Compound, Space group, System, Functional, Remark, Result, measured
D0a NbNi3, -, -, PBEsol, -, longest distance from Ni to its first shell of neighbours 2.671 Å, -
InGaPSb, No. 25, (001)-plane biaxial strain: -0.8%, CHGNet 0.3.0 (machine-learned potential), doubtful: it relaxed to a cell whose proportions differ from the given one's by over 8%, volume 27.2 Å³ per atom, -
Pb2FeNbO6, Pmm2, spins alternating (100) planes, PBEsol, -, net moment 0.00 μB per atom, -
copper cadmium gallium sulfide (CuCd2GaS4), No. 121, (100)-plane biaxial strain: -1.2%, PET-MAD-S 1.6 (machine-learned potential), -, lowest optical phonon at the zone centre (negative if imaginary) 58.93 cm⁻¹, -
Mg2SSe, R3m, -, PBEsol, without LO-TO splitting, top optical phonon 339 cm⁻¹, -
hafnium titanium vanadium nitride (Hf2TiVN4), No. 99, -3.6% [100] uniaxial strain, optB88-vdW, -, density of states within about 0.2 eV of the Fermi level 0.507 states/eV per atom, -
zirconium silicate (ZrSiO4), No. 115, under 5 GPa, PBE0@PBE, -, theoretical band gap 4.55 eV, ZrSiO4 (I41/amd) at ambient pressure: band gap = 7.1 eV (estimate from synchrotron-excited luminescence spectra)
TaMoS2Se2, No. 156, shear strain of +1.5% between the [1-100] and [11-20] directions, PBE+D3(BJ), -, mean distance to the nearest neighbour 2.471 Å; shortest distance from Se to its first shell of neighbours 2.534 Å; longest distance from Se to its first shell of neighbours 2.586 Å, -
tetragonal hafnium oxide, -, -1.6% [100] uniaxial strain, PBEsol, -, lowest optical phonon at the zone centre (negative if imaginary) 12.23 cm⁻¹; mean electronic relative permittivity 5.178; long-wavelength refractive index (mean over directions) 2.276, "unstrained HfO2 (phase not stated): electronic permittivity = 4 (refractive index squared), refractive index = 1.95 (infrared)"
titanium vanadium oxide (TiV3O8), No. 44, -, PET-OMat-S (machine-learned potential), -, volume 10.4 Å³ per atom, -
TiNbO4, I-4m2, -, PBE, -, net moment 0.10 μB per atom, -
hafnium platinum sulfide (HfPtS4), No. 115, -, SevenNet-0 (machine-learned potential), -, volume 19.2 Å³ per atom, -
strontium lead tin oxide (SrPbSn2O6), No. 123, -, PBEsol, -, energy of formation -1.88 eV per atom, -
SbMnO3, P63/mmc, -, LDA, -, net moment 0.79 μB per atom, -
defect chalcopyrite CdAl2Te4, No. 82, -, PET-OMat-S (machine-learned potential), -, volume 33.8 Å³ per atom, -
Nb2S5, I4/mmm, -, r2SCAN+rVV10, -, density of states within about 0.2 eV of the Fermi level 0.422 states/eV per atom, -
wurtzite Si0.5Ge0.5, -, -, PBE, -, volume 22.1 Å³ per atom, -
aluminum nitride (AlN), -, (0001)-plane biaxial strain: +1.5%, r2SCAN, -, strain normal to the (0001) plane -0.852 %, -
copper aluminum fluoride (CuAlF4), No. 65, under 0.5 GPa, PBE+D3(BJ), -, lattice constant a 6.828 Å; lattice constant b 7.369 Å; lattice constant c 2.858 Å; density 3.846 g/cm³; mean distance to the nearest neighbour 1.874 Å; shortest distance from Cu to its first shell of neighbours 2.172 Å, -
AuTe2Cl, No. 63, under 2 GPa, PBEsol, doubtful, density of states within about 0.2 eV of the Fermi level 0.086 states/eV per atom, -
CdHgSe2, R3m, -, HSE06, -, theoretical band gap 0.58 eV, -
barium calcium niobium oxide (BaCaNb2O6), No. 123, (110)-plane biaxial strain: -1.5%, PET-OMat-S (machine-learned potential), -, volume 13.6 Å³ per atom, -
ordered Hf0.6Zr0.4Se2, No. 164, "+1% (0001) biaxial strain, out-of-plane dimension fixed", LDA, doubtful: the gap is so narrow that the bands may be crossed or inverted, theoretical band gap 0.10 eV, -
BiSbTe3, R-3m, "+3% uniaxial strain along [1-100], other dimensions held", PET-OMAD-S+D3(BJ) (machine-learned potential), -, "energy relative to the unstrained cell 5.496 meV/atom; uniaxial stress, positive in tension 1.837 GPa", -
cubic perovskite cesium lead bromide, -, -3% [110] uniaxial strain, PBEsol, -, volume 40.0 Å³ per atom, unstrained CsPbBr3 (Pm-3m): volume = 40.45 Å³/atom (diffraction)
ordered InP0.5Sb0.5, No. 166, -, PBEsol, -, energy of formation -0.01 eV per atom, -
ordered AlP0.25Sb0.75, No. 25, (001)-plane biaxial strain: +2%, r2SCAN, -, mean electron mass 0.27 electron masses, -
titanium manganese indium antimonide (Ti3Mn3InSb), No. 38, -, PBEsol, doubtful, net moment 0.56 μB per atom, -
gallium nitride (GaN), -, "uniaxially strained by +2% along [0001], zero transverse strain", PBE+D3(BJ)+SOC, -, theoretical band gap 1.83 eV, "unstrained GaN (wurtzite, P63mc): band gap = 3.39 eV (298 K)"
Sn2ZrTiO6, Pmm2, -, HSE03, "doubtful: the step to a band edge, which was taken from another method's bands, may not hold here", theoretical band gap 2.58 eV, -
B2NP, Amm2, at 1 GPa, r2SCAN+D3(BJ), doubtful, hole mass (harmonic mean over directions) 0.449 m_e, -
TiGeSi, No. 43, -, PBEsol, -, density of states within about 0.2 eV of the Fermi level 0.367 states/eV per atom, -